Calculations on the (100) facet of Sc$_5$AlN$_6$ (C2/m) (d$_{slab}$ = 13.4 Å) with PW91 yield an ionization energy of 3.38 eV.

With PET-OMat-S (machine-learned potential), we obtain for the (111) facet of CuRu$_3$ (Pm$\bar{3}$m) (d$_{slab}$ = 8.6 Å) a surface energy of 1.86 J/m².

With DFT-LDA, we obtain for the (100) facet of BaNi$_2$PAs (I4mm) (d$_{slab}$ = 5.9 Å) (remark: doubtful: it includes the strain energy of another functional's geometry) a surface energy of 1.22 J/m².

With HSE06@PBE, we obtain for the (010) facet of tantala (Ta$_2$O$_5$) (Pmmn) (d$_{slab}$ = 6.5 Å) a calculated smallest direct gap of 4.829 eV. In experiments on bulk Ta2O5 (Amm2), the band gap is 4.0 eV (powder, diffuse reflectance).

Calculations on the (110) surface of MgO (Fm-3m) (14.9 Å film) with DFT (PBEsol) yield a calculated smallest direct gap of 2.187 eV. In experiments on bulk MgO (Fm-3m), the band gap is 7.77 eV.

Calculations on the (111) facet of vacancy-ordered double perovskite rubidium hexachlorotitanate (Fm$\bar{3}$m) (d$_{slab}$ = 11.8 Å) with DFT (PBE) yield an electron affinity of 4.49 eV.

Calculations on tantalum on the niobium site in A15 Nb$_3$Pt (1 out of 24) with DFT (PBE) (remark: doubtful) yield a density of states within about 0.4 eV of the Fermi level of 1.029 states/eV per atom.

With DFT (PBEsol), we obtain for a neutral titanium vacancy in HfZrTiN$_3$ (P3m1) (24-atom supercell) a density of states within about 0.4 eV of the Fermi level of 0.294 states/eV per atom.

Calculations on the (010) facet of Sc$_2$AlN$_3$ (C2/c) (d$_{slab}$ = 9.3 Å) with RPBE (remark: doubtful: it includes the strain energy of another functional's geometry) yield a surface energy of 2.37 J/m².

Calculations on the (110) facet of FeCo$_2$Ni$_3$ (P4mm) (d$_{slab}$ = 3.5 Å) with DFT (PBEsol) yield a mean distance to the nearest neighbour of 2.346 Å, a distance between the film's outermost nuclei of 1.878 Å and a shortest distance between two atoms of 2.283 Å.

With DFT-LDA, we obtain for Al substituting for Si in Ge2SiC (R3m) (1 in 7) a density of states within about 0.4 eV of the Fermi level of 0.186 states/eV per atom.

With DFT (PBE), we obtain for ZnF2 (Pbcn) a calculated widest gap near the Fermi level of 3.679 eV and a calculated gap between filled and empty levels of 3.679 eV. As measured, ZnF2 (P42/mnm) has a band gap of 7.0 eV.